DFT results

Task: estimate the optB86b-vdW result for orthorhombic Na₂PdS₂ (#36).
Answer: volume 19.9 Å³/atom

Task: estimate the DFT-PBE result for trigonal Pb₂(BO₃)Br (#150).
Answer: volume 21.8 Å³/atom

Task: estimate the r2SCAN+rVV10 result for orthorhombic AgCa₂SbSe₄ (#65).
Answer: volume 24.8 Å³/atom

Q: What does rev-vdW-DF2 give for Cs2Mg2I5Br (I4/mmm)?
A: The volume is 38.1 Å³/atom.

Q: What does DFT-PBE give for trigonal ordered Ba₀.₅Ca₀.₅AuGe (#164)?
A: The volume is 24.8 Å³/atom.

Q: What does HSEsol give for rhombohedral LuYN₂ (#166)?
A: The volume is 13.7 Å³/atom.

Task: estimate the DFT-PBE result for hexagonal LuTa₂B₆ (#191).
Answer: volume 9.7 Å³/atom

Task: estimate the DFT-PBE result for tetragonal K₂AgBi (#139).
Answer: volume 44.5 Å³/atom
In experiments on K2AgBi (C2221), the volume is 35.01 Å³/atom (diffraction).

Q: What does DFT-r2SCAN give for orthorhombic B₂O₃ (boron trioxide) (#37)?
A: The volume is 11.4 Å³/atom.
When B2O3 (P3121) is measured, the volume is 9.05 Å³/atom (diffraction).

Task: estimate the DFT-PBE result for B2 LuPd.
Answer: volume 20.5 Å³/atom
When it is measured, the volume is 19.91 Å³/atom (diffraction).

Task: estimate the r2SCAN+rVV10 result for orthorhombic B₆Se.
Answer: volume 9.5 Å³/atom

Task: estimate the DFT-r2SCAN result for orthorhombic Ca₅PtCd₂ (#69).
Answer: volume 29.9 Å³/atom